Simulation summary

Mg2GeSiO6 in R3; PBEsol; volume 9 Å³ per atom
TlGa2P3 in I-4m2; PET-OMat-S (machine-learned potential); bulk modulus 62 GPa
V2OTeI2 in P4mm, under 4 GPa pressure; rev-vdW-DF2; density of states within about 0.2 eV of the Fermi level 0.724 states/eV per atom
IrWO5 in I4mm; LAK (remark: doubtful: it includes the strain energy of another functional's geometry); formation energy -1.4 eV per atom
Y2InN3 in P-3m1, under 10 GPa pressure; PET-OMat-S (machine-learned potential); elastic constant C44 99.60 GPa
thallium gallium selenide, freestanding sheet; r2SCAN (remark: doubtful); ionization energy 5.4 eV
geikielite (magnesium metatitanate), biaxial ε∥ = -2%, (0001) plane; PET-OMAD-S (machine-learned potential); volume 10 Å³ per atom; vs measured: unstrained MgTiO3 (R-3): volume = 10.26 Å³/atom (diffraction)
CrTiNbN3 in P-3m1, P-3m1 chemical order, 0% hetero-pairs; PBEsol; formation energy -1.2 eV per atom
HfSiC2 in P63mc; PET-MAD-S 1.6+D3(BJ) (machine-learned potential); elastic constant C44 58.45 GPa
Y2SrTiO6 in R32, under 4 GPa pressure; PBEsol; change in volume -3.805 %
V3Mn3Sn2 in Pm, under 5 GPa pressure; PBEsol; density of states within about 0.2 eV of the Fermi level 0.817 states/eV per atom; spin polarisation near the Fermi level 4.70 %; largest spin moment on one atom 1.446 μB
Cu2CdSnO4 in P-3m1; PBE; density of states within about 0.2 eV of the Fermi level 0.587 states/eV per atom; largest spin moment on one atom 0.000 μB
Ti2NbCo4Al5 in Pm, biaxial ε∥ = -2.25%, (100) plane; MACE-MPA-0 (machine-learned potential); volume 13 Å³ per atom
Ge5Si2C in P3m1, +3% axial strain along [11-20] at fixed cross-section; PBEsol (remark: doubtful); density of states within about 0.2 eV of the Fermi level 0.074 states/eV per atom
GeSnSe4, freestanding sheet, same cell size and shape as ZrSnSe4; PBEsol; electron affinity 5.8 eV
Ru2CoPdSi8 in R3m, under 6 GPa pressure; PBEsol; volume 14 Å³ per atom